First-principles data

## filled skutterudite PrFe4P12
DFT-HSE06 results
remark: 4f moments left out
spin magnetic moment of Fe: 0.11 μ_B

## NaFeO2 (Pna21)
B3LYP results
spin magnetic moment of Fe: 3.67 μ_B
experiment: ordered moment 4.2 μB (β, for Fe, 290 K)

## γ′-tetrairon mononitride
OFR2 results
spin magnetic moment of Fe: 3.03 μ_B
experiment: ordered moment 3 μB (for Fe, corner site, approximate)

## cementite (Fe3C) (Pnma)
optB88-vdW results
spin magnetic moment of Fe: 1.83 μ_B

## ilmenite ferrous titanate (R-3, rhombohedral)
r2SCAN+U results
spin magnetic moment of Fe: 3.42 μ_B
experiment: ordered moment 4 μB (ilmenite, for Fe)

## L12 FeNi3 (Pm-3m, cubic)
HSEsol results
spin magnetic moment of Fe: 3.52 μ_B
spin magnetic moment of Ni: 0.98 μ_B
experiment: ordered moment 2.97 μB (Cu3Au type, for Fe, ordered, neutron diffraction), ordered moment 0.65 μB (for Ni, neutron diffraction)

## B20 iron monogermanide
MS2 results
spin magnetic moment of Fe: 0.77 μ_B
experiment: ordered moment 1 μB (cubic B20, for Fe, quoted from earlier work)

## FeSb2O4 (P42/mbc)
r2SCAN+D3 results
remark: D3 may have made this false
spin magnetic moment of Fe: 3.41 μ_B
experiment: ordered moment 3.8 μB (for Fe, 4.2 K, neutron powder diffraction)

## alpha-iron sesquioxide (R-3c, rhombohedral)
r2SCAN+rVV10 results
spin magnetic moment of Fe: 3.69 μ_B
experiment: ordered moment 5 μB (α, corundum, for Fe)

## L12 FePd3
DFT-PBEsol results
spin magnetic moment of Fe: 3.29 μ_B
spin magnetic moment of Pd: 0.35 μ_B
experiment: ordered moment 2.73 μB (ordered AuCu3 type, for Fe), ordered moment 0.34 μB (Cu3Au type, for Pd)

## spinel ZnFe2O4 (Fd-3m)
r2SCAN0 results
spin magnetic moment of Fe: 4.12 μ_B
spin magnetic moment of O: 0.29 μ_B
experiment: ordered moment 3 μB (single crystal, for Fe, 6 K, single-crystal neutron diffraction)

## Fe2BP3O12 (P63/m, hexagonal)
DFT-r2SCAN results
spin magnetic moment of Fe: 3.92 μ_B